Relaxed structures from a DFT study of Pt on La's site in LaAlO3 (R-3c)

They can include metastable forms and reference structures, such as a clean host or a free molecule. Learned potentials proposed many of the starting structures, and made any amorphous part.

A periodic cell (Al16La15O48Pt, charge -2, atomic moments summing to 0.9 μB), relaxed in r2SCAN with forces of up to 0.15 eV/Å left:
80
Lattice="-5.3688 3.0997 8.7405 -5.3688 -3.0997 -8.7405 0 -6.1993 8.7405" pbc="T T T"
Pt -5.102 -3.583 -5.47
Al -8.007 -1.57 -4.39
Al -2.727 -1.559 -4.38
O -6.776 -2.44 -3.257
O -5.182 -4.799 -3.073
O -3.992 -2.204 -3.133
Al -5.362 -3.112 -2.206
La -5.379 -6.211 -1.071
O -6.686 -3.965 -1.104
La -8.037 -1.554 -1.125
O -5.554 -1.526 -1.103
La -2.688 -1.547 -1.087
O -3.994 -3.712 -0.977
Al -10.731 -0.009 0.017
O -9.346 -0.995 0.88
O -5.214 -7.734 1.049
O -6.744 -5.575 1.017
O -4.08 -0.958 1.048
O -1.448 -0.726 0.971
O -4.052 -5.346 1.123
O -7.829 -3.13 1.148
La -5.354 -3.114 1.089
O -6.74 -0.628 1.142
O -2.487 -3.159 1.18
Al -5.373 -6.248 2.201
Al -8.041 -1.549 2.159
Al -2.656 -1.519 2.186
O -5.539 -4.583 3.209
O -8.313 0.058 3.199
O -2.918 0.054 3.212
O -6.738 -6.958 3.254
La -8.025 -4.698 3.28
La -2.704 -4.654 3.289
O -9.297 -2.522 3.261
O -3.945 -2.421 3.292
O -6.653 -2.115 3.346
La -5.355 0.019 3.263
O -3.976 -6.744 3.362
O -1.28 -2.08 3.363
Al -5.365 -3.094 4.38
Al -0.006 -3.114 4.394
O -6.736 0.589 5.346
La -5.375 -6.296 5.426
O -9.46 -4.083 5.382
O -4.108 -4.081 5.412
O -1.431 -3.766 5.443
La -8.105 -1.529 5.428
La -2.622 -1.507 5.439
O -7.876 -6.229 5.513
O -2.476 -6.236 5.487
O -6.783 -3.753 5.46
O -5.157 -1.598 5.528
O -4.051 0.849 5.472
Al -2.697 -4.656 6.545
Al -8.057 -4.647 6.549
Al -5.364 -0.015 6.546
O -3.973 -5.553 7.623
O -9.356 -5.518 7.613
O -8.247 -3.061 7.579
La -5.366 -3.102 7.644
O -2.879 -3.075 7.606
O -6.685 -0.863 7.615
O -5.546 1.583 7.55
O -6.661 -5.251 7.708
O -1.292 -5.264 7.667
O -3.997 -0.607 7.735
Al -5.359 -6.193 8.744
Al -8.045 -1.563 8.742
Al -2.686 -1.548 8.744
O -6.745 -2.517 9.737
La -8.123 -4.68 9.842
O -5.127 -4.669 9.859
La -2.6 -4.69 9.864
O -4.061 -2.191 9.878
La -5.365 0.049 9.86
Al -5.374 -3.099 10.909
O -6.699 -4.004 11.951
O -5.599 -1.508 11.96
O -4.025 -3.711 12.103
La -5.361 -3.123 14.203

A periodic cell (Al16La15O48Pt, atomic moments summing to 0.9 μB), relaxed in r2SCAN:
80
Lattice="-5.3688 3.0997 8.7405 -5.3688 -3.0997 -8.7405 0 -6.1993 8.7405" pbc="T T T"
Pt -4.929 -3.861 -5.465
Al -8.012 -1.563 -4.394
O -5.238 -4.48 -3.514
O -6.82 -2.293 -3.145
O -4.056 -2.065 -3.137
Al -5.358 -3.049 -2.221
O -6.614 -4.075 -1.184
O -3.946 -3.877 -1.194
La -8.034 -1.547 -1.144
La -2.686 -1.544 -1.099
La -5.38 -6.215 -1.049
O -5.482 -1.643 -0.948
Al -5.373 -0.001 -0.002
O -7.95 -2.996 0.941
O -1.553 -0.619 0.941
O -5.344 -7.637 0.952
O -2.592 -3.06 1.036
O -4.099 -5.297 1.084
La -5.329 -3.133 1.077
O -6.871 -0.536 1.099
O -6.778 -5.406 1.151
O -4.18 -0.853 1.201
O -9.605 -0.806 1.323
Al -7.962 -1.592 2.14
Al -5.379 -6.242 2.204
Al -2.668 -1.495 2.162
O -1.125 -2.13 3.148
O -3.926 -6.849 3.221
O -6.561 -2.23 3.16
O -6.715 -6.966 3.277
La -7.992 -4.753 3.273
O -5.426 -4.665 3.33
La -2.725 -4.684 3.273
O -9.222 -2.625 3.278
O -3.845 -2.483 3.319
La -5.319 0.019 3.275
O -2.84 -0.025 3.327
O -8.324 -0.093 3.399
Al -2.741 -7.736 4.387
Al -5.346 -3.095 4.369
O -2.542 -6.104 5.349
La -5.383 -6.241 5.419
O -8.039 -6.134 5.402
O -6.835 -3.716 5.419
O -1.472 -3.614 5.444
O -5.294 -1.505 5.381
La -2.672 -1.477 5.425
La -7.998 -1.561 5.526
O -6.791 0.713 5.515
O -4.101 0.898 5.462
O -9.541 -3.912 5.614
O -4.143 -3.941 5.566
Al -5.355 -0.017 6.548
Al -8.055 -4.66 6.574
Al -2.682 -4.646 6.551
O -6.585 -5.396 7.521
O -1.202 -5.37 7.494
O -3.912 -5.62 7.648
La -5.34 -3.15 7.643
O -6.62 -0.933 7.648
O -3.94 -0.766 7.56
O -9.269 -5.609 7.739
O -8.104 -3.172 7.73
O -5.405 1.478 7.741
O -2.769 -3.194 7.766
Al -8.047 -1.571 8.743
Al -2.675 -1.554 8.717
Al -0.049 -6.182 8.771
O -5.256 -4.582 9.726
La -5.389 -0.054 9.768
La -2.647 -4.661 9.877
La -8.127 -4.63 9.871
O -6.792 -2.371 9.911
O -4.105 -2.14 9.866
Al -5.387 -3.118 10.921
O -6.666 -4.112 11.975
O -3.986 -3.831 11.961
O -5.529 -1.631 12.127
Al -5.379 -0.1 13.15
La -5.362 -3.154 14.216

A periodic cell (Al16La15O48Pt, charge +1), relaxed in r2SCAN with forces of up to 0.16 eV/Å left:
80
Lattice="-5.3688 3.0997 8.7405 -5.3688 -3.0997 -8.7405 0 -6.1993 8.7405" pbc="T T T"
Pt -4.736 -2.749 -5.219
O -5.323 -4.341 -3.754
O -4.22 -2.07 -3.399
O -6.897 -2.302 -3.05
Al -5.425 -3.099 -2.226
O -3.967 -3.944 -1.343
La -5.394 -6.24 -1.105
O -6.607 -4.088 -1.132
La -8.074 -1.562 -1.139
O -5.357 -1.661 -0.987
La -2.687 -1.543 -1.038
Al -2.695 -4.653 -0.022
Al -5.381 -0.008 -0.01
Al -0.052 0.016 0.06
O -5.477 -7.589 0.84
O -8.102 -2.956 0.88
O -2.78 -3.034 0.921
O -1.547 -0.693 0.955
O -4.121 -5.322 1.067
La -5.375 -3.113 1.078
O -6.879 -0.618 1.108
O -4.168 -0.758 1.202
O -6.844 -5.374 1.288
O -9.653 -0.55 1.522
Al -5.392 -6.246 2.13
Al -8.102 -1.595 2.187
Al -2.679 -1.553 2.172
O -3.903 -7.196 3.015
O -1.361 -2.532 3.076
O -6.652 -2.387 3.122
La -2.678 -4.586 3.233
O -9.293 -2.606 3.203
O -4.002 -2.498 3.237
O -6.41 -7.438 3.331
La -8.096 -4.651 3.259
La -5.306 -0.038 3.258
O -5.357 -4.848 3.419
O -2.835 -0.146 3.396
O -8.151 -0.167 3.542
Al -0.008 -3.05 4.281
Al -5.375 -3.112 4.352
Al -2.64 1.462 4.35
O -2.697 -6.047 5.243
O -8.031 -6.115 5.297
O -5.419 -1.454 5.312
O -6.767 -3.78 5.445
La -2.681 -1.535 5.403
O -4.155 0.934 5.43
La -5.425 -6.116 5.501
O -1.381 -3.636 5.481
La -8.022 -1.635 5.511
O -9.471 -3.777 5.591
O -4.097 -3.8 5.583
O -6.825 0.861 5.661
Al -8.048 -4.653 6.542
Al -2.679 -4.635 6.537
Al -5.364 0.002 6.559
O -1.263 -5.521 7.44
O -6.647 -5.476 7.528
O -3.932 -0.867 7.45
O -3.959 -5.574 7.618
O -9.301 -5.557 7.684
O -8.017 -3.175 7.736
La -5.324 -3.068 7.651
O -6.627 -0.891 7.662
O -2.681 -3.234 7.811
O -5.26 1.455 7.848
Al -2.705 -1.566 8.719
La -7.995 -4.64 9.722
O -5.37 -4.56 9.688
La -2.667 -4.705 9.833
O -4.143 -2.159 9.805
La -5.401 0.025 9.847
O -6.813 -2.288 9.971
Al -5.353 -3.107 10.913
O -3.834 -3.904 11.839
O -6.58 -4.082 12.013
O -5.38 -1.694 12.177
Al -7.91 -4.567 13.158
La -5.32 -3.08 14.214

A periodic cell (Al16La15O48Pt, charge -1), relaxed in r2SCAN with forces of up to 0.20 eV/Å left:
80
Lattice="-5.3688 3.0997 8.7405 -5.3688 -3.0997 -8.7405 0 -6.1993 8.7405" pbc="T T T"
Pt -5.371 -3.095 -5.422
O -5.391 -4.354 -3.653
O -4.034 -2.068 -3.081
O -6.813 -2.159 -3.003
Al -5.363 -3.03 -2.2
O -3.983 -3.977 -1.251
La -5.375 -6.196 -1.055
O -6.611 -4.018 -1.119
La -2.694 -1.593 -1.083
La -8.06 -1.504 -1.034
O -5.342 -1.629 -0.857
Al -8.045 -4.674 0.016
Al -2.701 -4.672 0.024
Al -10.734 -0.06 0.087
Al -5.37 0.022 0.062
O -1.451 -0.929 0.89
O -4.13 -5.559 0.983
O -9.4 -1.005 0.971
O -6.751 -5.587 1.128
O -7.89 -3.141 1.096
La -5.391 -3.098 1.131
O -2.927 -3.126 1.088
O -6.799 -0.632 1.178
O -4.056 -0.655 1.328
O -5.392 -8.033 1.531
Al -8.13 -1.564 2.206
Al -2.61 -1.571 2.208
Al -5.367 -6.219 2.297
O -1.329 -2.592 3.106
O -5.326 -4.491 3.187
O -3.906 -6.714 3.349
La -8.063 -4.69 3.286
La -2.7 -4.606 3.342
O -9.284 -2.583 3.269
O -6.668 -2.148 3.309
O -8.533 -0.002 3.319
La -5.386 0.004 3.314
O -2.163 0 3.318
O -6.695 -6.714 3.507
O -3.921 -2.192 3.462
Al -0.001 -3.074 4.33
Al -7.977 -7.723 4.417
Al -2.759 -7.727 4.421
Al -5.376 -3.065 4.416
O -4.056 0.674 5.308
O -6.81 -3.897 5.367
La -8.098 -1.56 5.436
O -8.293 -6.159 5.521
La -5.358 -6.191 5.505
O -2.516 -6.138 5.516
O -4.101 -3.946 5.531
O -1.386 -3.69 5.502
La -2.647 -1.48 5.5
O -6.803 0.647 5.457
O -9.495 -3.724 5.647
O -5.42 -1.613 5.592
Al -8.066 -4.622 6.604
Al -2.678 -4.621 6.613
Al -5.371 -0.015 6.565
O -5.343 1.622 7.501
O -6.65 -5.479 7.561
O -3.947 -0.695 7.636
O -3.942 -5.517 7.729
O -1.241 -5.282 7.737
O -7.882 -3.102 7.694
La -5.355 -3.097 7.681
O -2.765 -3.103 7.692
O -6.644 -0.728 7.805
O -9.353 -5.323 7.863
O -5.42 -4.566 9.759
O -4.103 -2.234 9.844
La -2.644 -4.711 9.874
La -8.099 -4.636 9.936
La -5.349 0.009 9.864
O -6.806 -2.282 10.008
Al -5.376 -3.128 10.956
O -3.921 -4.01 11.901
O -6.664 -4.059 12.055
O -5.326 -1.711 12.198
La -5.388 -3.097 14.249

A periodic cell (Al16La15O48Pt, charge -3), relaxed in r2SCAN with forces of up to 0.14 eV/Å left:
80
Lattice="-5.3688 3.0997 8.7405 -5.3688 -3.0997 -8.7405 0 -6.1993 8.7405" pbc="T T T"
Al -5.368 -3.088 -8.704
Pt -5.571 -3.041 -5.419
Al -5.372 -6.151 -4.376
Al -2.71 -1.554 -4.382
O -5.297 -4.656 -3.241
O -4.042 -2.135 -3.172
O -6.877 -2.312 -3.073
Al -5.368 -3.087 -2.211
O -3.924 -3.832 -1.162
La -5.376 -6.182 -1.108
La -2.674 -1.554 -1.094
La -8.067 -1.534 -1.058
O -6.609 -4.026 -1.049
O -5.44 -1.612 -0.993
Al -2.685 -4.654 0.011
O -5.291 -7.613 0.918
O -2.615 -3.052 1.015
O -7.98 -3.031 1.021
O -1.511 -0.668 0.96
O -4.152 -5.234 1.097
La -5.38 -3.086 1.094
O -9.422 -0.83 1.072
O -6.797 -0.597 1.075
O -6.835 -5.456 1.212
O -4.142 -0.839 1.183
Al -5.366 -6.22 2.201
Al -8.09 -1.511 2.201
Al -2.674 -1.529 2.192
O -3.859 -6.82 3.184
O -6.612 -2.285 3.176
O -1.3 -2.349 3.193
O -6.634 -7.09 3.295
La -8.044 -4.639 3.281
La -2.676 -4.627 3.286
O -9.273 -2.509 3.292
O -3.94 -2.508 3.282
La -5.4 0.012 3.278
O -5.469 -4.71 3.39
O -7.994 -0.04 3.356
O -2.947 -0.046 3.356
Al -8.042 -7.744 4.369
Al -5.375 -3.086 4.387
La -5.374 -6.286 5.41
O -7.968 -6.098 5.365
O -2.597 -6.124 5.379
La -8.133 -1.478 5.408
O -5.266 -1.464 5.364
La -2.598 -1.478 5.394
O -9.5 -3.911 5.549
O -1.46 -3.705 5.46
O -6.834 -3.642 5.472
O -4.131 0.986 5.457
O -4.15 -3.923 5.577
O -6.792 0.75 5.563
Al -8.046 -4.625 6.558
Al -2.695 -4.643 6.569
Al -5.355 0.005 6.552
O -6.587 -5.367 7.535
O -1.228 -5.376 7.537
O -3.903 -0.725 7.528
O -9.295 -5.573 7.633
O -3.911 -5.599 7.666
La -5.361 -3.088 7.651
O -6.603 -0.944 7.659
O -5.432 1.49 7.724
O -8.149 -3.17 7.766
O -2.769 -3.172 7.769
Al -5.356 -6.187 8.736
Al -2.698 -1.542 8.745
O -5.263 -4.574 9.747
O -4.164 -2.105 9.816
La -8.135 -4.688 9.901
La -2.598 -4.689 9.909
O -6.835 -2.38 9.939
La -5.379 0.114 9.893
Al -5.369 -3.078 10.918
O -3.914 -3.782 11.92
O -6.587 -4.011 12.041
O -5.447 -1.59 12.107
La -5.378 -3.083 14.207

A periodic cell (Al16La15O48Pt, charge -3), relaxed in r2SCAN:
80
Lattice="-5.3688 3.0997 8.7405 -5.3688 -3.0997 -8.7405 0 -6.1993 8.7405" pbc="T T T"
Al -5.361 -3.1 -8.701
Pt -5.3 -3.178 -5.474
Al -5.365 -6.176 -4.365
Al -8.012 -1.564 -4.372
Al -2.702 -1.567 -4.37
O -6.801 -2.39 -3.188
O -5.215 -4.734 -3.147
O -3.993 -2.176 -3.13
Al -5.361 -3.101 -2.203
La -5.378 -6.197 -1.077
O -6.671 -3.995 -1.1
O -5.527 -1.556 -1.057
La -2.67 -1.558 -1.072
La -8.042 -1.548 -1.091
O -3.984 -3.75 -1.027
Al -8.062 -4.642 0.014
O -5.217 -7.67 0.996
O -9.353 -0.918 0.962
O -1.438 -0.702 1.026
O -6.764 -5.532 1.07
O -4.076 -5.284 1.15
O -7.857 -3.089 1.11
La -5.361 -3.103 1.104
O -2.503 -3.118 1.1
O -4.067 -0.914 1.084
O -6.725 -0.638 1.145
Al -5.368 -6.229 2.211
Al -8.068 -1.536 2.208
Al -2.648 -1.539 2.208
O -3.981 -2.461 3.249
O -6.732 -6.974 3.256
O -3.933 -6.771 3.323
La -8.035 -4.678 3.294
O -5.54 -4.636 3.29
La -2.671 -4.63 3.288
O -9.291 -2.548 3.258
O -1.353 -2.312 3.325
O -6.646 -2.194 3.325
O -8.111 -0.003 3.291
La -5.382 0.004 3.292
O -2.91 -0.003 3.291
Al -5.36 -3.1 4.396
La -5.366 -6.301 5.41
O -9.45 -4.014 5.438
O -4.087 -4.039 5.442
La -8.131 -1.505 5.411
La -2.591 -1.504 5.413
O -6.73 0.641 5.437
O -7.879 -6.177 5.479
O -2.483 -6.204 5.462
O -1.397 -3.76 5.513
O -6.768 -3.706 5.519
O -5.137 -1.551 5.475
O -4.061 0.91 5.501
Al -2.692 -4.659 6.566
Al -8.05 -4.635 6.573
Al -5.353 -0.013 6.566
O -9.355 -5.55 7.606
O -3.97 -5.581 7.613
O -6.661 -0.924 7.611
O -5.527 1.545 7.64
O -6.656 -5.283 7.702
O -1.296 -5.308 7.674
O -8.248 -3.104 7.666
La -5.365 -3.096 7.659
O -2.87 -3.107 7.668
O -3.974 -0.636 7.702
Al -8.049 -1.565 8.75
Al -5.349 -6.193 8.751
O -5.137 -4.641 9.832
O -6.767 -2.49 9.804
La -8.128 -4.705 9.903
La -2.593 -4.694 9.908
O -4.086 -2.157 9.885
La -5.357 0.101 9.909
Al -5.362 -3.102 10.926
O -6.654 -4.012 11.985
O -5.546 -1.569 12.039
O -3.986 -3.751 12.069
La -5.356 -3.106 14.214

A periodic cell (Al16La15O48Pt, charge -3), relaxed in r2SCAN:
80
Lattice="-5.3688 3.0997 8.7405 -5.3688 -3.0997 -8.7405 0 -6.1993 8.7405" pbc="T T T"
Al -5.368 -3.098 -8.668
Pt -5.367 -3.095 -5.431
Al -8.027 -1.564 -4.351
Al -5.369 -6.172 -4.344
Al -2.709 -1.561 -4.345
O -5.474 -4.686 -3.195
O -4.032 -2.256 -3.209
O -6.826 -2.238 -3.046
Al -5.366 -3.099 -2.189
O -3.927 -3.946 -1.2
La -5.365 -6.184 -1.068
La -2.694 -1.553 -1.071
O -6.62 -3.89 -0.969
O -5.253 -1.603 -0.981
La -8.068 -1.538 -1.035
Al -8.057 -4.652 0.027
Al -2.676 -4.649 0.046
O -5.472 -7.631 0.972
O -4.125 -5.369 1.043
O -8.173 -3.053 1.045
O -1.478 -0.78 0.963
O -6.793 -0.742 1.036
La -5.371 -3.095 1.126
O -2.826 -3.039 1.054
O -9.415 -0.744 1.173
O -6.791 -5.336 1.269
O -4.123 -0.707 1.268
Al -5.369 -6.221 2.23
Al -8.081 -1.53 2.23
Al -2.663 -1.533 2.231
O -6.626 -2.389 3.145
O -3.88 -6.904 3.18
O -1.341 -2.507 3.181
La -8.05 -4.66 3.31
La -2.702 -4.643 3.333
La -5.349 0.009 3.309
O -6.705 -6.877 3.382
O -5.258 -4.68 3.387
O -9.261 -2.456 3.386
O -3.958 -2.353 3.398
O -7.831 -0.039 3.375
O -2.716 -0.043 3.373
Al -5.381 -3.09 4.414
La -5.37 -6.291 5.434
O -8.185 -6.154 5.43
O -2.802 -6.139 5.446
O -1.428 -3.855 5.426
O -6.815 -3.825 5.408
La -8.131 -1.503 5.427
O -5.523 -1.488 5.418
La -2.605 -1.502 5.435
O -4.118 0.821 5.42
O -9.474 -3.82 5.653
O -4.114 -3.791 5.662
O -6.783 0.852 5.652
Al -8.042 -4.647 6.591
Al -2.686 -4.643 6.606
Al -5.368 -0.008 6.592
O -6.603 -5.506 7.492
O -1.246 -5.5 7.529
O -3.921 -0.861 7.491
La -5.372 -3.096 7.685
O -5.247 1.494 7.749
O -9.301 -5.456 7.759
O -3.925 -5.446 7.794
O -7.92 -3.164 7.782
O -2.546 -3.158 7.773
O -6.603 -0.805 7.795
Al -5.371 -6.187 8.769
O -5.532 -4.588 9.789
O -4.134 -2.275 9.774
La -8.128 -4.692 9.93
La -2.602 -4.693 9.93
La -5.37 0.09 9.932
O -6.812 -2.236 10.051
Al -5.383 -3.091 10.956
O -3.959 -3.935 11.892
O -5.246 -1.61 12.143
O -6.615 -3.9 12.159
La -5.367 -3.099 14.244

A periodic cell (Al16La15O48Pt, charge -2, atomic moments summing to 1 μB), relaxed in r2SCAN with forces of up to 0.23 eV/Å left:
80
Lattice="-5.3688 3.0997 8.7405 -5.3688 -3.0997 -8.7405 0 -6.1993 8.7405" pbc="T T T"
Al -5.367 -3.111 -8.67
Pt -5.48 -3.14 -5.344
Al -5.371 -6.183 -4.365
Al -8.018 -1.543 -4.336
Al -2.716 -1.55 -4.339
O -5.471 -4.514 -3.435
O -4.019 -2.198 -3.159
O -6.809 -2.153 -3.004
Al -5.364 -3.074 -2.181
O -3.968 -4.017 -1.237
O -6.635 -3.957 -1.052
La -2.696 -1.57 -1.079
La -5.381 -6.217 -1.039
La -8.061 -1.506 -1.023
O -5.253 -1.646 -0.897
Al -8.055 -4.66 0.025
Al -2.685 -4.655 0.038
Al -5.369 0.013 0.039
O -1.454 -0.847 0.939
O -4.105 -5.45 1.02
O -2.915 -3.052 1.044
O -8.11 -3.044 1.011
O -5.51 -7.713 1.087
La -5.387 -3.116 1.133
O -6.771 -0.707 1.096
O -6.757 -5.337 1.244
O -9.404 -0.749 1.158
O -4.083 -0.628 1.315
Al -5.367 -6.216 2.244
Al -2.654 -1.554 2.218
Al -8.087 -1.54 2.223
O -1.349 -2.598 3.127
O -3.913 -6.933 3.201
O -6.639 -2.381 3.168
La -8.058 -4.67 3.304
O -5.209 -4.637 3.348
La -2.698 -4.643 3.325
O -9.283 -2.489 3.331
La -5.404 -0.005 3.315
O -6.71 -6.804 3.42
O -3.957 -2.258 3.429
O -7.96 -0.058 3.401
O -2.418 -0.038 3.368
Al -5.375 -3.082 4.416
O -8.281 -6.142 5.438
O -2.744 -6.099 5.412
O -6.795 -3.886 5.392
La -8.117 -1.534 5.445
O -4.084 0.727 5.371
La -5.352 -6.234 5.459
O -1.402 -3.776 5.478
O -5.564 -1.515 5.455
La -2.636 -1.502 5.471
O -4.097 -3.78 5.648
O -6.757 0.863 5.614
O -9.468 -3.721 5.676
Al -8.053 -4.638 6.593
Al -2.685 -4.635 6.606
Al -5.37 -0.01 6.584
O -6.638 -5.551 7.498
O -3.957 -0.875 7.523
O -1.261 -5.488 7.556
O -3.948 -5.485 7.742
La -5.36 -3.092 7.688
O -5.208 1.52 7.695
O -9.328 -5.383 7.786
O -7.854 -3.154 7.768
O -2.589 -3.185 7.807
O -6.638 -0.748 7.797
O -5.515 -4.554 9.742
O -4.103 -2.256 9.829
La -8.105 -4.667 9.928
La -2.642 -4.696 9.9
La -5.347 0.067 9.894
O -6.786 -2.198 10.045
Al -5.377 -3.103 10.957
O -3.963 -4.02 11.878
O -6.639 -3.941 12.103
O -5.242 -1.671 12.205
La -5.388 -3.114 14.254

A periodic cell (Al16La15O48Pt, charge +1), relaxed in r2SCAN with forces of up to 0.25 eV/Å left:
80
Lattice="-5.3688 3.0997 8.7405 -5.3688 -3.0997 -8.7405 0 -6.1993 8.7405" pbc="T T T"
Pt -6.273 -3.103 -5.465
O -6.628 -2.521 -3.524
O -3.941 -2.257 -3.156
O -5.135 -4.744 -3.145
Al -5.317 -3.137 -2.214
O -6.742 -3.936 -1.184
La -2.681 -1.576 -1.156
O -5.574 -1.535 -1.186
La -5.341 -6.2 -1.09
La -8.049 -1.527 -1.03
O -4.038 -3.735 -0.948
Al -5.367 -0.006 -0.017
O -5.135 -7.66 0.967
O -6.714 -5.524 1.043
O -9.315 -0.85 0.971
O -3.969 -0.901 0.966
O -7.908 -3.104 1.093
La -5.418 -3.129 1.075
O -2.384 -3.1 1.098
O -4.004 -5.266 1.198
O -6.651 -0.736 1.152
O -1.257 -0.583 1.338
Al -2.756 -1.658 2.108
Al -5.315 -6.241 2.162
Al -8.077 -1.523 2.205
O -6.647 -7.274 3.162
O -9.339 -2.457 3.226
O -3.997 -2.473 3.178
O -3.968 -6.84 3.333
O -5.581 -4.73 3.316
La -2.685 -4.723 3.276
La -8.053 -4.581 3.278
O -6.684 -2.268 3.33
O -8.036 0 3.274
La -5.497 -0.001 3.278
O -2.826 0.003 3.278
O -1.275 -2.024 3.395
Al -8.077 1.519 4.349
Al -8.125 -7.647 4.445
Al -10.684 -3.063 4.394
Al -5.365 -3.121 4.373
La -5.297 -6.235 5.437
O -9.374 -4.039 5.355
O -4.012 -3.965 5.383
La -8.072 -1.533 5.428
O -5.165 -1.526 5.423
O -6.651 0.726 5.399
O -7.758 -6.206 5.464
O -2.536 -6.203 5.468
O -1.345 -3.78 5.507
O -6.695 -3.749 5.564
La -2.721 -1.621 5.562
O -3.973 0.892 5.582
Al -2.692 -4.66 6.547
Al -8.04 -4.651 6.557
Al -5.367 0 6.571
O -9.407 -5.563 7.508
O -6.736 -0.894 7.528
O -4.049 -5.501 7.57
O -8.262 -3.1 7.644
La -5.428 -3.103 7.647
O -2.845 -3.101 7.644
O -1.372 -5.363 7.741
O -4.046 -0.7 7.725
O -5.573 1.534 7.733
O -6.736 -5.306 7.771
Al -8.039 -1.553 8.738
Al -2.692 -1.545 8.747
Al -10.686 -6.165 8.768
La -2.72 -4.584 9.73
O -6.695 -2.459 9.728
La -8.072 -4.676 9.866
O -5.165 -4.683 9.878
O -4.011 -2.247 9.909
La -5.294 0.024 9.852
Al -5.366 -3.085 10.922
O -6.685 -3.933 11.967
O -5.579 -1.471 11.972
O -4.002 -3.732 12.122
La -5.415 -3.078 14.218
